Computed values

PET-OMat-S (machine-learned potential) run on W₄Mo₃ intermetallic (space group C2/m, monoclinic) finished: softest optical mode frequency at q = 0 (negative if unstable) = 143.3 cm-1
GFN1-xTB (tight binding) run on TiO2-II (space group Pbcn), -0.5% uniaxial strain along [001] finished: softest optical mode frequency at q = 0 (negative if unstable) = 140.2 cm-1
PBE run on ordered ZnS₀.₅Te₀.₅ (space group P4̄m2, tetragonal), -2.25% (110) biaxial strain finished: softest optical mode frequency at q = 0 (negative if unstable) = 66.79 cm-1
LDA run on GeSb₂S₄ (space group R3m, rhombohedral) finished: softest optical mode frequency at q = 0 (negative if unstable) = 53.94 cm-1
PBE+D3(BJ) run on tantalum telluride TaTe₂ (space group R3̄m, rhombohedral), under uniaxial strain of +3% in the [112̄0] direction, other dimensions fixed finished: softest optical mode frequency at q = 0 (negative if unstable) = 109.5 cm-1
PET-OMat-S (machine-learned potential) run on ordered Mg₀.₅Cd₀.₂₅Zn₀.₂₅O (space group P3m1, trigonal), (112̄0) biaxial strain, ε_∥ = +2%, ε_⊥ = 0 finished: softest optical mode frequency at q = 0 (negative if unstable) = 60.15 cm-1
PBE+D3 run on Ge₂CO₂ (space group I4̄m2, tetragonal), -0.5% (001) biaxial strain finished: softest optical mode frequency at q = 0 (negative if unstable) = 166.2 cm-1
Stillinger-Weber (force field) run on ordered Cd₀.₅Hg₀.₅Se (space group P3m1, trigonal), under uniaxial strain of +1.5% in the [11̄00] direction, other dimensions fixed finished: softest optical mode frequency at q = 0 (negative if unstable) = 58.34 cm-1
SevenNet-l3i5 (machine-learned potential) run on K2Na2OCl2 (space group I4/mmm) finished: softest optical mode frequency at q = 0 (negative if unstable) = -45.42 cm-1
PBE+D3(BJ) run on tungsten sulfide WS₂ (space group P6₃/mmc, hexagonal), +1.2% (0001) biaxial strain finished: softest optical mode frequency at q = 0 (negative if unstable) = 29.48 cm-1, direction-averaged optical dielectric constant = 11.74, long-wavelength refractive index n_∞ averaged over polarisation directions = 3.427 [lab value: unstrained WS2 (3R, R3m): electronic permittivity = 6.8 (along c, from reflectance at 0.83 um, at liquid-nitrogen temperature); unstrained WS2 (layered, uniaxial, P63/mmc): refractive index = 2.44 (at 1550 nm, along c, spectroscopic ellipsometry)]
MACE-MPA-0 (machine-learned potential) run on magnesium aluminum titanium oxide MgAl₂TiO₆ (space group P4/mmm, tetragonal) finished: softest optical mode frequency at q = 0 (negative if unstable) = -328.3 cm-1
LDA run on SnGeS2 (space group P4/mmm) finished: softest optical mode frequency at q = 0 (negative if unstable) = -146.4 cm-1
r2SCAN run on ordered Sn₀.₁₂₅Si₀.₃₇₅Ge₀.₅ (space group P4̄3m, cubic) finished: softest optical mode frequency at q = 0 (negative if unstable) = 78.97 cm-1
GFN1-xTB (tight binding) run on tungsten sulfide WS₃ (space group Pm3̄m, cubic), +4.5% (001) biaxial strain finished: softest optical mode frequency at q = 0 (negative if unstable) = -188.2 cm-1
PET-OMat-S (machine-learned potential) run on Pd3Al7 (space group Im-3m) finished: softest optical mode frequency at q = 0 (negative if unstable) = 60.48 cm-1
PBEsol run on WSeTe, two-dimensional (2D) nanosheet, ε_biax = -2% in plane finished: softest optical mode frequency at q = 0 (negative if unstable) = 139.8 cm-1